Computed values

ordered Si0.5Ge0.5 (space group Pmm2), +2.4% biaxial strain parallel to (001), zero out-of-plane strain by GFN1-xTB (tight binding) (remark: without LO-TO splitting) -> highest Γ-point phonon frequency 359 cm^-1; vs measured: Si0.5Ge0.5 (diamond-type random alloy, Fd-3m): highest zone-centre phonon 490 cm⁻¹ (film, 300 K, Raman scattering)